First-principles data

MnBi2S4 (space group C2/m), spins ferromagnetic by PBEsol -> net spin moment 0.71 Bohr magnetons per atom
Mo3MnSn2C2 (space group P3m1), on the lattice of Mo3MnGa2C2 by r2SCAN -> net spin moment 0.17 Bohr magnetons per atom
Mo1 S4 Se2 Sn2 (space group C2/m, #12), -1% biaxial strain in the (001) plane by r2SCAN+rVV10 -> net spin moment 0.22 Bohr magnetons per atom
S3 Se1 Sn1 V1 (space group Ima2, #46), -1% biaxial strain in the (001) plane by r2SCAN -> net spin moment 0.18 Bohr magnetons per atom
W2FePt9 (space group P4/mmm) by BEEF-vdW -> net spin moment 0.19 Bohr magnetons per atom
Co1 Cr2 (space group Fd3̄m, #227), on the lattice of Cr2Ru by OFR2 -> net spin moment 0.27 Bohr magnetons per atom
Cl6 Mg2 Mn1 (space group C2/m, #12), spins alternating (001) planes by r2SCAN+rVV10 -> net spin moment 0.00 Bohr magnetons per atom
Ag2 Mn1 Se4 Si1 (space group I4̄, #82) by PBEsol -> net spin moment 0.00 Bohr magnetons per atom
gamma′-Ni3Al (space group Pm-3m) by PBEsol -> net spin moment 0.17 Bohr magnetons per atom; vs experiment: saturation moment per atom 0.0575 μB (L12)
Fe1 N1 Ti2 (space group P6₃/mmc, #194), on the lattice of Hf2FeN by PBEsol -> net spin moment 0.31 Bohr magnetons per atom
wolframite-type MnMoO₄, -2.25% biaxial strain in the (001) plane by r2SCAN+SOC -> net spin moment 0.83 Bohr magnetons per atom
Co1 Cu2 Sn1 (space group R3m, #160), at 2.5 GPa by EV93 -> net spin moment 0.31 Bohr magnetons per atom
FeCo4Pd8 (space group C2/m), at 8 GPa by r2SCAN -> net spin moment 1.07 Bohr magnetons per atom
Fe4 V3 (space group I4/mmm, #139), +1% biaxial strain in the (001) plane by PBEsol (remark: doubtful) -> net spin moment 0.88 Bohr magnetons per atom
Cl6 Mo1 Tl1 (space group Fm3̄m, #225) by LDA -> net spin moment 0.12 Bohr magnetons per atom
Al2 Mn1 Ru3 (space group P4/mmm, #123) by N12 (remark: not the ground state) -> net spin moment 0.36 Bohr magnetons per atom
Co5Ni3 (space group I-4m2) by HSEsol -> net spin moment 1.42 Bohr magnetons per atom
Co4 Rh4 W1 (space group Cm, #8), +1% biaxial strain in the (100) plane by r2SCAN -> net spin moment 0.93 Bohr magnetons per atom
Heusler FeCo₂Ge, -1% biaxial strain in the (110) plane by LDA -> net spin moment 1.27 Bohr magnetons per atom; vs experiment: unstrained FeCo2Ge (full-Heusler, Fm-3m): saturation moment per atom 1.385 μB
Ca1 O6 Ru1 Sb2 (space group R3, #146) by OFR2 -> net spin moment 0.20 Bohr magnetons per atom
2H-VS₂ by rev-vdW-DF2 -> net spin moment 0.25 Bohr magnetons per atom
As1 B1 Mn1 O1 (space group Pmc2₁, #26), at 12 GPa by LDA -> net spin moment 0.00 Bohr magnetons per atom
Co2 Ge1 Pt1 Sn1 (space group Amm2, #38), at 6 GPa by MS-PBEl -> net spin moment 0.00 Bohr magnetons per atom
Ba1 Cr2 O5 (space group Pmmn, #59), +3% uniaxial strain along [001] by PBEsol -> net spin moment 0.00 Bohr magnetons per atom
Al1 Co2 (space group Fd3̄m, #227) by HSE06 -> net spin moment 1.17 Bohr magnetons per atom
Hf3V2O10 (space group R-3m) by OFR2 -> net spin moment 0.13 Bohr magnetons per atom
Fe2 Ge2 Y1 (space group I4/mmm, #139) by PBEsol+SOC -> net spin moment 0.21 Bohr magnetons per atom
KNi2IO6 (space group R3) by HSE06 (remark: not the ground state) -> net spin moment 0.40 Bohr magnetons per atom
Ni1 O4 Se1 (space group Cmcm, #63) by HISS (remark: not the ground state) -> net spin moment 0.33 Bohr magnetons per atom
Br2 Cr1 (space group Cmc2₁, #36) by LDA (remark: not the ground state) -> net spin moment 1.33 Bohr magnetons per atom
Co5 Fe2 Ni3 (space group P3m1, #156) by PBEsol -> net spin moment 1.44 Bohr magnetons per atom
MoV3S4Se4 (space group P3m1) by rev-vdW-DF2 -> net spin moment 0.02 Bohr magnetons per atom